Crystal; Symmetry; System; Method; Remark; Formation energy [eV/atom]; measured
Ca2MgZn3O6; R3; -; PBE; -; -2.08; -
Ni4InSi; P-6m2; -; SevenNet-l3i5 (machine-learned potential); -; -0.22; -
GaAlAs2; P3m1; -; PET-OMat-S (machine-learned potential); -; -0.40; -
WReSe4; P-6m2; -; PBE; doubtful: it includes the strain energy of another functional's geometry; -0.29; -
TiVGa5; Pmc21; -; PW91; doubtful: it includes the strain energy of another functional's geometry; -0.29; -
GeBiSbS4; I-4m2; -; PBE; -; -0.19; -
pentatitanium trisilicide; I4/mcm; -; rev-vdW-DF2; doubtful: it includes the strain energy of another functional's geometry; -0.72; Ti5Si3 (P63/mcm): formation enthalpy -138.5 kcal/mol (298 K)
BiSbTe4; C2/m; -; PBEsol; -; -0.06; -
Ba3HfTi2O9; Amm2; -; r²SCAN; -; -3.55; -
Nb5TiN6; P-3m1; -; SevenNet-l3i5 (machine-learned potential); -; -1.05; -
SnSiO4; P2; -; MACE-MPA-0 (machine-learned potential); -; -2.21; -
Ag2CoAl; Fm-3m; -; WC; doubtful: it includes the strain energy of another functional's geometry; 0.16; -
MoCo2; Fd-3m; -; PET-OMat-S (machine-learned potential); -; 0.03; -
MgZn2S3; P3m1; -; PBEsol+D3; doubtful: it includes the strain energy of another functional's geometry; -1.07; -
In4PAs3; Cmm2; -; AM05; doubtful: it includes the strain energy of another functional's geometry; -0.20; -
LaCr4Si2; Pnnm; -; PBE; -; -0.24; -
CdZnIn4O8; F-43m; -; PBEsol; -; -1.57; -
zinc telluride; P63mc; -; r²SCAN; -; -0.56; ZnTe (F-43m): formation enthalpy -119.2 kJ/mol (experimental value from handbooks)
Sn2CSi; P21/m; -; r²SCAN; -; 0.47; -
SiGe5P8; Pm; -; PET-MAD-S 1.6 (machine-learned potential); -; 0.20; -
Ba2Eu3Si7; P-62m; -; PBE+U; -; -0.47; -
Mn2Rh7Cu19; P4/mmm; -; PBE; -; 0.01; -
CdZn2Se3; P63mc; -; PBE; -; -0.66; -
NaLiGe4O6; P-3m1; -; PBE; -; -1.20; -
CrNbN2; Fd-3m; -; PBEsol; -; -0.82; -
aluminium nitride; P63/mmc; started as NiAs type; PET-OMat-S+D3(BJ) (machine-learned potential); -; -1.29; AlN (wurtzite, P63mc): formation enthalpy -318.4 kJ/mol (300 K)
Pt2SiGe; Pmc21; -; SevenNet-0 (machine-learned potential); -; -0.58; -
TiZrO4; P-4m2; -; PBEsol; -; -3.24; TiZrO4 (alloy, Pbcn): formation enthalpy -2024 kJ/mol (298.15 K, oxide-melt solution calorimetry)
Ge2As2S2Te3; Cm; -; PBE; -; -0.03; -
HfTi3Si4; Pmmm; -; PBE; doubtful: it includes the strain energy of another functional's geometry; -0.50; -
Ta2CrFe3; Cmcm; -; PBE; -; -0.19; -
ScAsSe2Te; R3m; -; optB88-vdW; -; -0.86; -